DFT results

With PET-OMat-S (machine-learned potential), we obtain for hexagonal cadmium selenide a lattice thermal conductivity (κ_xx + κ_yy + κ_zz)/3 at 300 K of 8.495 W/mK, a κ_L (⊥ c, 300 K) of 8.024 W/mK, a κ_ph ∥ c at 300 K of 9.437 W/mK and an average lattice thermal conductivity of the isotopically pure crystal at 300 K of 8.677 W/mK. Measurements on it find a thermal conductivity of 6.2 W/(m K) (wurtzite, single crystal), a thermal conductivity of 6.2 W/(m K) (hexagonal, point group 6mm, single crystal, in the basal plane, 293 K) and a thermal conductivity of 6.9 W/(m K) (hexagonal, single crystal, along c). With PBE, we obtain for TaTiMo [P3m1] (remark: doubtful) a mean Fermi velocity ⟨v_F⟩ of 3.230 10⁵ m/s. With PBE, we obtain for Al2 Cu1 Rh1 [Fm-3m] a volume of 13.6 Å³/atom. With rSCAN, we obtain for zinc-blende aluminum phosphide [F-43m] (at 8 gigapascals) a harmonic average of the effective mass of holes over crystal directions of 0.376 m_0. Calculations on CuAu-ordered Ga0.5Al0.5N [P-4m2] (ε_biax = +2.4% in the (001) plane) with PET-OMat-S (machine-learned potential) yield an E_strain of 10.53 meV per atom and a mean in-plane stress (negative in compression) of 6.100 GPa. With LDA, we obtain for anti-CdI2-type dititanium oxide [P-3m1] a DOS within ~0.2 eV of E_F of 0.363 states/eV per atom and a mean Fermi velocity ⟨v_F⟩ of 3.535 10⁵ m/s. Calculations on sodium hydrogen difluoride [I4/mcm] with PBEsol yield a calculated lowest direct band-gap energy E_dir of 6.892 eV. Calculations on AuCu3-type YIn3 [Pm-3m] (+1.5% biaxial strain in the (001) plane) with PBEsol yield a (ρλ)_ab of 12.50 10⁻¹⁶ Ω m², a product of resistivity and electron mean free path along the c direction of 10.38 10⁻¹⁶ Ω m², an E_strain of 4.304 meV per atom and a mean in-plane stress (negative in compression) of 1.812 GPa. Calculations on fcc iridium [Fm-3m] (ε_biax = -1.5% in the (001) plane) with r²SCAN yield a phonon-limited basal-plane resistivity at 300 K of 4.378 μΩ-cm, a ρ_ph(300 K) along c of 4.213 μΩ-cm, a λ of 0.411 and an electron MFP at 300 K of 9.157 nm. In experiments on unstrained Ir (Fm-3m), the resistivity is 5.3 μΩ cm (293 K) and the electron–phonon coupling constant is 0.34 (by McMillan's formula, inverted McMillan formula from Tc and the Debye temperature). Calculations on 2H-ScCuO2 [P63/mmc] with PBEsol (remark: doubtful) yield a harmonic average of the effective mass of holes over crystal directions of 1.999 m_0. With PET-OMAD-S (machine-learned potential), we obtain for Ba1 Br2 N2 Sr3 [Pm] a bulk modulus B_0 of 44 GPa. Calculations on K3As [P63/mmc] with PET-OMAD-S (machine-learned potential) yield a volume of 36.5 Å³/atom. In experiments on it, the volume is 36.99 Å³/atom (diffraction). Calculations on sodium beryllate [I4/mmm] with SevenNet-l3i5 (machine-learned potential) yield a bulk modulus B_0 of 48 GPa. Calculations on N3 Ti1 Zr2 [I4/mmm] (with the lattice vectors of HfZr2N3) with r²SCAN yield a DOS within ~0.2 eV of E_F of 0.372 states/eV per atom, an orientationally averaged unscreened plasma frequency of 6.705 eV, a Drude plasma frequency for light polarized in the basal plane of 7.735 eV, a c-axis Drude plasma frequency of 3.900 eV, a bulk resistivity × MFP, directional mean of 8.371 10⁻¹⁶ Ω m² and a (ρλ)_ab of 6.492 10⁻¹⁶ Ω m². Calculations on fluorite-type LaH2 [Fm-3m] (+1% biaxial strain in the (001) plane) with PBEsol yield a minimum optical phonon frequency ω_min at the Γ point (imaginary modes negative) of 828.4 cm^-1, a phonon-limited basal-plane resistivity at 300 K of 16.97 μΩ-cm, a ρ_ph(300 K) along c of 15.83 μΩ-cm, a λ of 0.198 and an electron MFP at 300 K of 10.40 nm. Experimentally, unstrained LaH2 (Fm-3m) has a resistivity of 30 μΩ cm (295 K). With r²SCAN, we obtain for barium monosilicide [Cmcm] (remark: doubtful) a mean Fermi velocity ⟨v_F⟩ of 2.771 10⁵ m/s.